Compound	Symmetry	System	Method	Remark	Volume per atom [A^3/atom]	experiment
tetragonal Ba3AlO5	I4/mcm, #140	-	DFT-PBEsol	-	16	-
rhombohedral Sn6Si3Ge	R3m, #160	uniaxial strain ∥ [11-20]: -0.5%	MACE-MPA-0 (machine-learned potential)	-	29	-
trigonal Be2HgZn3O6	P3m1, #156	-	DFT-r2SCAN	-	11	-
BaSrO8	C2	-	MACE-MPA-0 (machine-learned potential)	-	14	-
orthorhombic FrAuS	Cmcm, #63	-	DFT-PBEsol	-	38	-
trigonal LuSnSbO6	P312, #149	-	DFT-PBEsol	-	13	-
orthorhombic Si4CGe3	Amm2, #38	under 3 GPa pressure	DFT-PBEsol	-	18	-
monoclinic YCuO2	C2/m, #12	-	DFT (LDA)	-	15	-
cubic PdO2	Pa-3, #205	-	DFT (LDA)	-	11	-
tetragonal SrAgPdSi2	I-4m2, #119	-	DFT-r2SCAN	-	19	-
orthorhombic Mn2RhB2	Cmmm, #65	-	MACE-MPA-0 (machine-learned potential)	doubtful: it relaxed to a cell whose proportions differ from the given one's by over 8%	9	-
chalcopyrite MgSnAs2	I-42d	-	MS1	-	28	-
ZrTiN2	P4/mmm	-	OFR2	-	11	-
rhombohedral ZnIn2SnO6	R3, #146	-	DFT-PBEsol	-	12	-
trigonal Zr2N	P-31m, #162	-	r2SCAN+D3(BJ)	-	16	-
Al4SeS5	P1	-	SOGGA	-	22	-
orthorhombic MgCd2Se3	Cmc21, #36	-	DFT-HSE06	-	28	-
tetragonal IrTiCu6	P4/mmm, #123	-	PET-MAD-S 1.6 (machine-learned potential)	-	13	-
tetragonal HfAu4Zn3	P4/mmm, #123	-	AM05	-	16	-
monoclinic TiCr5	C2/m, #12	(010) biaxial strain, ε = -2.4%	WC	-	12	-
SrCuP	P-6m2	-	DFT-r2SCAN	-	21	-
tetragonal ScW2Al4	I4/mmm, #139	-	MS2	-	16	-
211 MAX phase Zr2AlC	-	-	r2SCAN+SOC	-	17	-
KAsF6	R-3	-	LAK	-	13	volume = 14.17 Å³/atom (291 K, diffraction)
Ti2AgAl3	Cmmm	-0.75% biaxial strain in the (010) plane	TM	-	16	-
tetragonal Hf2Ti2C3	I4/mmm, #139	-	DFT-PBEsol	-	13	-
Al5InAs6	P-31m	-	DFT-HSE06	-	19	-
cubic Zn2Y	Fd-3m, #227	-	DFT-r2SCAN	-	19	-
GaAl2P2Sb	I-4m2	-2.4% uniaxial strain along [001]	vdW-DF-cx	-	23	-
orthorhombic PtSbTe	Pmn21, #31	-	r2SCAN+SOC	-	25	-
monoclinic RbBiO2	C2/c, #15	-	DFT-PBEsol	-	21	-
rhombohedral V6Mo	R-3, #148	-	DFT-PBEsol	-	13	-